{"formula": "V2MoS6", "sg": "P4_2/mnm, no. 136", "case": "at 15 GPa", "xc": "GGA-PBEsol", "volume [Å³ per atom]": 15.5}
{"formula": "HfZr2TiO8", "sg": "Amm2, no. 38", "xc": "MACE-MPA-0 (machine-learned potential)", "volume [Å³ per atom]": 11.3}
{"formula": "Ir2CoNiAl4", "sg": "P4/mmm, no. 123", "xc": "PET-OMat-S (machine-learned potential)", "shear modulus (Hill average) [GPa]": 55.09, "Young's modulus (Hill average) [GPa]": 150.8, "elastic constant C11 [GPa]": 211.3, "elastic constant C12 [GPa]": 199.5, "elastic constant C13 [GPa]": 156.3, "elastic constant C33 [GPa]": 277.0}
{"formula": "KBS2", "sg": "R3m, no. 160", "xc": "GGA-PBE", "electron effective mass [electron masses]": 0.20}
{"formula": "ferroelectric orthorhombic HfO2", "case": "+2% uniaxial strain along [100]", "xc": "HSE06@PBE", "calculated band gap [eV]": 6.28, "experiment": "unstrained HfO2 (monoclinic, P21/c): band gap 5.8 eV"}
{"formula": "CrI2", "sg": "P2_1, no. 4", "xc": "r²SCAN+D3(BJ)", "lattice constant a [Å]": 3.909, "lattice constant b [Å]": 13.57, "lattice constant c [Å]": 4.234, "density [g/cm³]": 5.082, "mean distance to the nearest neighbour [Å]": 2.742, "β of the conventional cell [°]": 117.2, "experiment": "CrI2 (phase not stated): density 5.2 g/cm³"}
{"formula": "YNbO4", "sg": "P-4m2", "xc": "GW (G0W0 from PBE)", "calculated smallest direct gap [eV]": 3.211, "experiment": "YNbO4 (C2/c): optical gap 4.3 eV (luminescence excitation spectrum)"}
{"formula": "ZrTa3Nb4N8", "sg": "P3m1", "case": "-1% biaxial strain in the (0001) plane", "xc": "PET-MAD-S 1.6 (machine-learned potential)", "volume [Å³ per atom]": 10.6}
{"formula": "AgTaS3", "sg": "R3c", "xc": "GGA-PBEsol", "bulk modulus [GPa]": 87}
{"formula": "W3Mo5N8", "sg": "P-3m1, no. 164", "xc": "PET-OMat-S (machine-learned potential)", "bulk modulus [GPa]": 361}
{"formula": "GaGe2BiSe5", "sg": "P3m1, no. 156", "xc": "GGA-PBE", "density of states within about 0.2 eV of the Fermi level [states/eV per atom]": 0.284}
{"formula": "SrCaZr2O6", "sg": "Cmmm", "xc": "MACE-MPA-0+D3(BJ) (machine-learned potential)", "volume [Å³ per atom]": 13.8}
{"formula": "Sb2WO6", "sg": "Aea2", "case": "+4.5% biaxial strain in the (010) plane", "xc": "MACE-MPA-0 (machine-learned potential)", "remark": "doubtful: it relaxed to a cell whose proportions differ from the given one's by over 8%", "volume [Å³ per atom]": 14.9, "experiment": "unstrained Sb2WO6 (P-1): volume 14.04 Å³/atom (295 K, diffraction)"}
{"formula": "Pd3Fe2Ge4O14", "sg": "P321, no. 150", "xc": "PBE+U", "formation energy [eV per atom]": -1.35}
{"formula": "LaZn2GaAs", "sg": "P4/nmm, no. 129", "xc": "GGA-PBE", "volume [Å³ per atom]": 20.5}
{"formula": "Ga3AlO6", "sg": "R3, no. 146", "xc": "r²SCAN", "calculated smallest direct gap [eV]": 4.381, "experiment": "Al0.5Ga1.5O3 (alloy, monoclinic beta, C2/m): band gap 5.15 eV (film, XPS energy loss onset)"}
{"formula": "PtS2", "sg": "P-3m1, no. 164", "xc": "PBE+D3(BJ)", "remark": "without LO-TO splitting", "highest zone-center phonon [cm⁻¹]": 332, "experiment": "PtS2 (P-3m1): highest zone-centre phonon 343 cm⁻¹ (film, Raman)"}
{"formula": "GeCo", "sg": "Pm-3m", "case": "spins alternating (001) planes", "xc": "r²SCAN", "remark": "doubtful: it includes the strain energy of another functional's geometry", "energy relative to the ferromagnetic start [meV per Co atom]": 73.13}
{"formula": "ScAg2Mg", "sg": "Fm-3m, no. 225", "xc": "PET-MAD-S 1.6 (machine-learned potential)", "volume [Å³ per atom]": 19.1}
{"formula": "TiMo", "sg": "Cmmm, no. 65", "xc": "r²SCAN+rVV10", "remark": "doubtful: it includes the strain energy of another functional's geometry", "energy relative to the Pmm2 structure [meV/atom]": 5.93}
{"formula": "rock-salt RbBr", "xc": "r²SCAN", "volume [Å³ per atom]": 41.5, "experiment": "volume 40.65 Å³/atom (diffraction)"}
{"formula": "Ba3Mn2MoO9", "sg": "P6_3/mmc, no. 194", "xc": "r²SCAN", "calculated gap between filled and empty bands at the mesh's k-points, which can be wider than the band gap (0 if under 0.1 eV) [eV]": 0.00}
{"formula": "CdZn3SeTe3", "sg": "P3m1", "xc": "r²SCAN", "bulk modulus [GPa]": 49}
{"formula": "Zn2Ga2O5", "sg": "P6_3/mmc, no. 194", "xc": "LDA", "calculated smallest direct gap [eV]": 1.149}